Compound & Symmetry & Case & Method & Result & experiment \\
\hline
Ag$_4$NaBr$_5$ & I4/mmm, no. 139 & (001)-plane biaxial strain: +0.8% & DFT (PBEsol) & cell volume per atom 23.5 Å^3/atom & - \\
In$_2$CuCa & Cmcm, no. 63 & at 1 gigapascals & r2SCAN meta-GGA & cell volume per atom 21.8 Å^3/atom & In2CuCa (Cmcm) at ambient pressure: volume = 22.09 Å³/atom (diffraction) \\
Lu2Si2O7 & Fd-3m & - & r²SCAN0+SOC & calculated VBM–CBM gap 8.14 eV & Lu2Si2O7 (C2/m): optical gap = 7.15 eV (10 K, exciton peak in synchrotron VUV luminescence excitation) \\
MnB4 & Pnnm & - & r2SCAN meta-GGA & lowest zone-center optical phonon frequency (negative if imaginary) 282.0 cm^-1 & - \\